Simulation summary

Crystal, Space group, System, Method, Remark, Result, measured
monoclinic CaCdSi₂O₆, "C2/c, #15", -, SevenNet-0 (machine-learned potential), -, heat of formation -2.59 eV per atom, -
cubic Co₉Zn₇Sb₂As₆, "Fm-3m, #225", -, GGA-PBE, -, magnetization M 0.09 μB/atom, -
Zr₂CSe MAX phase, -, -, GGA-PBEsol, -, mean atomic volume 16.0 Å³ per atom, -
rhombohedral InScO₃, "R-3c, #167", -, HSE06, -, theoretical minimum vertical band gap 3.528 eV, -
rhombohedral InGaO₃, "R-3, #148", -2% isotropic strain within the (0001) plane, SevenNet-l3i5+D3(BJ) (machine-learned potential), without LO-TO splitting, highest Γ-point phonon frequency 656 1/cm, -
tetragonal CdMg₅Sb₄, "P-42m, #111", -, GGA-PBEsol, -, heat of formation -0.17 eV per atom, -
L11 PtCu, R-3m, at 6 GPa, GGA-PBEsol, -, density of states within about 0.2 eV of the Fermi energy 0.407 states/eV per atom; average electron speed at the Fermi level 7.642 10⁵ m/s; ħω_p (directional average) 7.218 eV; intraband plasma frequency ωp (E ∥ ab) 8.096 eV; Drude ħω_p (c-axis component) 5.019 eV; directionally averaged resistivity–mean free path product 7.871 10⁻¹⁶ Ω m², -
hcp palladium, -, -, r²SCAN, -, density of states within about 0.2 eV of the Fermi energy 2.321 states/eV per atom; average electron speed at the Fermi level 2.473 10⁵ m/s, -
hexagonal In₂CO, "P-6m2, #187", -, SevenNet-l3i5 (machine-learned potential), -, heat of formation -0.19 eV per atom, -
rhombohedral Ag₂I₃, "R-3c, #167", at p = 1.5 GPa, LDA, doubtful: it relaxed to a cell whose proportions differ from the given one's by over 8%, mean atomic volume 28.0 Å³ per atom, -
rutile-type calcium dichloride, -, -, SCAN, -, mean atomic volume 28.1 Å³ per atom, CaCl2 (Pnnm): volume = 28.09 Å³/atom (diffraction)
rhombohedral Sc₂Se₃ (scandium sesquiselenide), "R-3m, #166", -, MACE-MPA-0+D3(BJ) (machine-learned potential), -, K0 34 GPa, -
orthorhombic PbCaH₄, "Pmn2₁, #31", -, GGA-PBEsol, -, K0 40 GPa, -
trigonal Ga₂AlP₂Sb, "P3m1, #156", -, r²SCAN, -, G_Hill 45.93 GPa; Hill-averaged Young's modulus 114.1 GPa; elastic constant C11 142.4 GPa; elastic constant C12 41.17 GPa; elastic constant C13 35.33 GPa, -
orthorhombic Cr₂OTeCl₂, "Pmm2, #25", -, rev-vdW-DF2, -, a-axis length 3.158 angstrom; unit-cell parameter b 5.620 angstrom; cell length c 7.555 angstrom; density ρ 3.945 g cm⁻³; mean NN distance 2.241 angstrom, -
monoclinic Al₃P₂As, "Cm, #8", -, PET-MAD-S 1.6 (machine-learned potential), -, mean atomic volume 21.3 Å³ per atom, -
trigonal SiGe, "P-3m1, #164", -, GFN1-xTB (tight binding), -, "elastic constant C44 29.37 GPa; Poisson's ratio (Voigt–Reuss–Hill average) 0.292; theoretical Vickers hardness (Hv, empirical model) 5.692 GPa; polycrystalline longitudinal elastic wave velocity vl 5.950 km s⁻¹; transverse elastic wave velocity in the polycrystal 3.223 km s⁻¹; elastic-constant Debye temperature TD 376.3 K", -
ZnCl₂ (zinc dichloride), -, 2D sheet, WC, -, electron affinity χ 3.15 eV, -
ZrSSe, -, sheet, HSE06, doubtful, electron affinity χ 4.87 eV, -
rhombohedral NaAgTa₂O₆, "R3, #146", at p = 2 GPa, GGA-PBE, -, theoretical energy gap 1.97 eV, -
orthorhombic Hf₂CoPt₂Si₄, "Imm2, #44", constrained to the Hf₂CoNi₂Si₄ lattice, GGA-PBE, -, density of states within about 0.2 eV of the Fermi energy 0.506 states/eV per atom, -
orthorhombic SnWO₅, "Pmc2₁, #26", under uniaxial strain of -2% in the [001] direction, GGA-PBEsol, -, electron effective mass m* 1.31 m_0, -
orthorhombic FePtPdNi, "Pmmm, #47", "ε_biax = -3.6% in the (010) plane, all other strains zero", GGA-PBE, -, mean NN distance 2.572 angstrom; distance from palladium to the closest atom in its first coordination shell 2.572 angstrom; distance from Pd to its farthest first-shell neighbor 2.679 angstrom, -
MoS₂ (molybdenum(IV) sulfide), -, "2D sheet, uniaxial strain of +0.8% in the sheet plane, transverse to the shortest primitive vector", LDA, -, electron affinity χ 4.28 eV, -
Al3Sn, Pm-3n, on the lattice of Zr3Sn, GGA-PBEsol, -, lowest zone-center optical phonon frequency (negative if imaginary) -48.02 1/cm, -
La2Ni2Ga3Al, Amm2, +3% biaxial strain in the (010) plane, GGA-PBEsol, -, a-axis length 4.304 angstrom; unit-cell parameter b 4.155 angstrom; cell length c 18.06 angstrom; density ρ 6.492 g cm⁻³; mean NN distance 2.653 angstrom; distance from lanthanum to the closest atom in its first coordination shell 3.221 angstrom, -
monoclinic BaSbCl, "Cc, #9", under uniaxial strain of +1% in the [010] direction, WC, doubtful: the gap is so narrow that the bands may be crossed or inverted, theoretical energy gap 0.03 eV, -
monoclinic GeO₂ (germanium oxide), "C2/c, #15", +0.8% isotropic strain within the (001) plane, GGA-PBE, -, theoretical minimum vertical band gap 3.361 eV, "unstrained GeO2 (rutile, P42/mnm): band gap = 4.68 eV"
PrVB2, Pnma, -, GGA-PBE, -, a-axis length 5.597 angstrom; unit-cell parameter b 4.195 angstrom; cell length c 10.56 angstrom, -
rhombohedral RbLi₆BiO₆, "R-3m, #166", -, GGA-PBE, -, static k value 9.7, -
hexagonal In₃Br₂I, "P-6m2, #187", -, SevenNet-0 (machine-learned potential), -, elastic constant C44 4.58 GPa; Poisson's ratio (Voigt–Reuss–Hill average) 0.363; polycrystalline longitudinal elastic wave velocity vl 1.957 km s⁻¹; transverse elastic wave velocity in the polycrystal 0.907 km s⁻¹; elastic-constant Debye temperature TD 89.39 K, -
ScAu2CrO4, P-3m1, -, r²SCAN, -, largest on-site spin moment 2.955 μ_B, -